Bi5In2Ga3 (space group I-4m2), +1.6% biaxial strain in the (100) plane | HSE | calculated energy band gap 0.00 eV
Al2GaZr (space group I4/mmm), at 5 GPa | SCAN | calculated energy band gap 0.00 eV
In2Ga3AsBi4 (space group R3m), on the lattice of In2Al3AsBi4 | vdW-DF-cx | calculated energy band gap 0.00 eV
NiCu2Li (space group P4/mmm) | PBEsol+SOC | calculated energy band gap 0.00 eV
Cs2KIn2I5 (space group C2/m) | r²SCAN | calculated energy band gap 2.79 eV
K2LiAs (space group R3m), on the lattice of K2LiP | HSE (remark: doubtful: it relaxed to a cell whose proportions differ from the given one's by over 8%) | calculated energy band gap 0.47 eV
Ru3Ni3Zr4Hf2 (space group I4/mmm) | HSEsol | calculated energy band gap 0.00 eV
InYO2S (space group P4mm) | r²SCAN | calculated energy band gap 2.60 eV
Au3RhHf2 (space group P4mm), +1% uniaxial strain along [110], other dimensions held | HSE | calculated energy band gap 0.00 eV
Co2RuZrC (space group P4/mmm) | HISS | calculated energy band gap 0.00 eV
AuV2Ti (space group F-43m), on the lattice of TiV2Ir | MS1 | calculated energy band gap 0.00 eV
ZnV (space group P2_1/m) | GGA-PBEsol | calculated energy band gap 0.00 eV
rutile hafnia (space group P4_2/mnm), +2% biaxial strain in the (001) plane, other dimensions held | LAK | calculated energy band gap 4.47 eV [experiment: unstrained HfO2 (monoclinic, P21/c): band gap 6.0 eV (approximate)]
Cu4InY3O8 (space group R-3m) | r²SCAN | calculated energy band gap 2.10 eV
BiInY6O2 (space group Fm-3m) | HSE12s | calculated energy band gap 0.00 eV
beta-strontium cyanamide, +3.6% shear strain between [11-20] and [0001] | AM05 | calculated energy band gap 3.40 eV
Co2IrNb (space group P4/mmm), -1.6% biaxial strain in the (110) plane | r²SCAN+rVV10 | calculated energy band gap 0.00 eV
ZrHf3O8 (space group Pm) | AM05 | calculated energy band gap 3.18 eV
2H-TaTe2 (space group P63/mmc) | HSEsol | calculated energy band gap 0.00 eV [experiment: TaTe2 (C2/m): band gap 0 eV (metallic, no gap)]
Co2MoHf2Ta (space group Fmm2) | GAM | calculated energy band gap 0.00 eV
In2Zr4BO (space group P-3m1) | HSE | calculated energy band gap 0.00 eV
V2ZrS4Se2 (space group P-3m1) | rVV10 | calculated energy band gap 0.00 eV
Tl3La3Se2STe3 (space group Cm) | PBE0 | calculated energy band gap 2.61 eV
InZnScLu (space group I4/mmm), +3% biaxial strain in the (110) plane, other dimensions held | HISS+SOC | calculated energy band gap 0.00 eV